Calculated properties

Within r2SCAN meta-GGA, tetragonal Ba2Mg4Ni2ZnCd (space group P4mm, #99) (in the Ba2Mg4Au2ZnCd lattice) (remark: doubtful) is found to have a density of states N(E) averaged over approximately EF ± 0.4 eV of 0.681 states/eV per atom.

tetragonal intermetallic Mn4CoAl5 (space group P4/mmm, #123) (-0.5% equibiaxial strain in (001)) was studied in GGA-PBEsol, where its reflectivity at 589 nm equals 51.27 %, its 589 nm refractive index equals 2.431, its imaginary part of the refractive index at 589 nm equals 2.861, its 193 nm refractive index equals 2.233 and its imaginary part of the refractive index at 193 nm equals 2.564.

Within r2SCAN meta-GGA, orthorhombic LaSc3O6 (lanthanum scandium oxide) (space group Imm2, #44) (-1% equibiaxial strain in (010)) is found to have a theoretical band gap Eg of 4.19 eV.

Within GGA-PBEsol, tetragonal Ti2Ir4Ni2B (titanium iridium nickel boride) (space group I4/mmm, #139) is found to have an E_f of -0.63 eV atom⁻¹.

In the lab, NiGe (Pnma) shows a volume of 13.40 Å³/atom (diffraction). hexagonal nickel monogermanide (space group P63/mmc, #194) was studied in GGA-PBEsol, where its average volume per atom equals 13.6 Å3/atom.

Within r2SCAN meta-GGA, 51R-carborundum ([0001] axis strained uniaxially by +2.4%) is found to have a strain energy per atom of 10.13 meV/atom and a uniaxial stress (tension positive) of 12.99 GPa.

Within HSE06 hybrid DFT, monoclinic intermetallic NiIrPt4Al8 (space group P2/m, #10) is found to have a density of states N(E) averaged over approximately EF ± 0.4 eV of 0.200 states/eV per atom.

orthorhombic intermetallic Fe2CoPt3 (space group Cmmm, #65) (at 5 GPa) was studied in GGA-PBEsol, where its average volume per atom equals 13.0 Å3/atom.